Compound  Space group  System  Functional  Remark  Result  measured
SiGe  Cm  +0.8% uniaxial strain along [010]  GFN1-xTB (tight binding)  -  volume 23.2 Å^3/atom  -
InGaAlP3  Cm  -0.8% biaxial strain in the (100) plane  GFN1-xTB (tight binding)  -  volume 22.8 Å^3/atom  -
SrZn₂Sb₂  P3̄m1  -  PBEsol  -  volume 26.5 Å^3/atom  volume 27.06 Å³/atom (diffraction)
GeSi2O6  C222  +2% biaxial strain in the (010) plane  PBEsol  -  a-axis length 5.246 angstrom; b-axis length 8.823 angstrom; unit cell dimension c 5.782 angstrom; calculated density 2.789 g/cm³; average distance from each atom to its closest neighbor 1.638 angstrom; shortest bond length from Si to its first coordination sphere 1.625 angstrom  -
L10 iron palladium  -  -  PBEsol  without LO-TO splitting  top zone-centre optical mode 250 cm-1  -
Mg2Zn3O5  R3m  -  PBE  -  volume 12.3 Å^3/atom  -
ScVAlAs  Pm  -  PBE  -  N(E) within ~0.2 eV of E_F 0.478 states/eV per atom  -
ZrNb₂CN₂  Immm  on the lattice of TaNb2CN2  PBEsol  -  N(E) within ~0.2 eV of E_F 0.394 states/eV per atom  -
dimolybdenum trisulfide  P2₁/m  -  PBE  -  N(E) within ~0.2 eV of E_F 0.444 states/eV per atom  -
Li₈VO₆  R3̄  -  PBE  -  largest single-site spin moment (m_max) 0.982 μB  -
Li₂PbSiO₄  P3₁21  -  PBE0@PBE  -  calculated bandgap 4.83 eV  -
LaPb2TaO6  Amm2  -  PBE  -  volume 18.7 Å^3/atom  -